[GW (G0W0@PBE)] NbTaO5 (Pm, monoclinic), +2% uniaxial strain along [100], other dimensions held: theoretical band gap = 3.1 eV
[HSE06@PBE] Ga3InO6 (R3, rhombohedral), -0.75% uniaxial strain along [0001]: theoretical band gap = 3.8 eV; vs experiment: In0.5Ga1.5O3 (alloy, monoclinic beta-Ga2O3 type (dominant), C2/m): band gap = 4.55 eV (film)
[PBEsol] Al4PAs2Sb (Amm2): theoretical band gap = 0.6 eV
[HSE06@PBE] BeZnTe2 (P3m1): theoretical band gap = 2.5 eV
[HSE06@PBE] AlGaIn2O6 (Cm, monoclinic): theoretical band gap = 3.4 eV
[HSE06@PBE] SnBaF6 (R-3, rhombohedral): theoretical band gap = 7.9 eV
[HSE06] FePI (Pmn21, orthorhombic), +2% uniaxial strain along [010], other dimensions held: theoretical band gap = 1.2 eV
[PBE] SnCdFe4Mn2 (R-3m, rhombohedral): theoretical band gap = 0.0 eV
[PBE] TiPbO3 (Amm2, orthorhombic), +0.75% biaxial strain in the (001) plane: theoretical band gap = 2.2 eV
[PBE0] beta-CrPO4, +3% biaxial strain in the (001) plane (remark: not the ground state): theoretical band gap = 4.2 eV
[r2SCAN] SnSiO4 (Cmmm, orthorhombic), +0.8% uniaxial strain along [100]: theoretical band gap = 2.9 eV
[TPSS] VNbTi2N4 (R3m, rhombohedral): theoretical band gap = 0.0 eV
[r²SCAN+rVV10] Ga3In2Sb5 (R3m, rhombohedral): theoretical band gap = 0.0 eV; vs experiment: Ga0.6In0.4Sb (alloy, F-43m): band gap = 0.4 eV (polycrystal, 300 K, electrical and optical)
[HSE06@PBE] Hf2SnSrO6 (P4/mmm, tetragonal), at 4 GPa: theoretical band gap = 4.2 eV
[HSE06] Mg2SSe (Ima2, orthorhombic): theoretical band gap = 3.7 eV
[GW (G0W0@PBE)] TiSnS2Se2 (P3m1, trigonal): theoretical band gap = 0.8 eV
[HSE06] InAlGa2As2Bi2 (Pm, monoclinic), on the lattice of InAlGa2As2Sb2 (remark: doubtful: the step to a band edge, which was taken from another method's bands, may not hold here): theoretical band gap = 0.0 eV
[PBE0@PBE] GaTe, sheet: theoretical band gap = 2.9 eV
[rSCAN] CuAu-ordered Ga2AsP (P-4m2, tetragonal): theoretical band gap = 1.5 eV; vs experiment: Ga2AsP (alloy, F-43m): band gap = 2.0 eV (300 K)
[PBE] BaTiO3 (Amm2), at 6 GPa: theoretical band gap = 2.1 eV; vs experiment: BaTiO3 (phase not stated) at ambient pressure: band gap = 3.41 eV (polycrystal, thermal gap extrapolated to 0 K from high-temperature redox enthalpies, high-temperature equilibrium conductivity)
[LDA (VWN)] L12 Cu3Au: theoretical band gap = 0.0 eV; vs experiment: band gap = 0 eV (a metal, no gap)
[PBEsol] InGaO3 (R-3), +1.6% uniaxial strain along [0001]: theoretical band gap = 1.7 eV; vs experiment: unstrained InGaO3 (β-Ga2O3 type, C2/m): band gap = 3.3 eV (approximate)
[PBE0@PBE] Cd6S2SeTe3 (Cm): theoretical band gap = 2.1 eV
[r2SCAN] Ga4As3Bi (Pmm2), +1.5% biaxial strain in the (001) plane: theoretical band gap = 0.0 eV
[PBE] TiZrPb2O6 (I4/m, tetragonal), +3% biaxial strain in the (001) plane, other dimensions held: theoretical band gap = 2.2 eV
[LDA] Si2GeSn (P-4m2, tetragonal) (remark: doubtful: the gap is so narrow that the bands may be crossed or inverted): theoretical band gap = 0.1 eV
[PBE] Zr2YNaO6 (Amm2, orthorhombic), at 3 GPa: theoretical band gap = 3.5 eV
[PBEsol] AgLiF4 (P21/c, monoclinic), +4.5% uniaxial strain along [100], other dimensions held: theoretical band gap = 1.7 eV
[LDA] GeSi5 (Cm, monoclinic), -1.2% biaxial strain in the (001) plane: theoretical band gap = 0.2 eV
[HSE06@PBE] P-AuBr, -1% uniaxial strain along [100]: theoretical band gap = 2.4 eV
[HSE06] FeB2 (Pnma), +1% biaxial strain in the (010) plane: theoretical band gap = 1.2 eV
[r²SCAN+SOC] TiO2 (P42/nmc, tetragonal): theoretical band gap = 2.9 eV; vs experiment: TiO2 (anatase, I41/amd): band gap = 3.3 eV (298 K, stated as direct)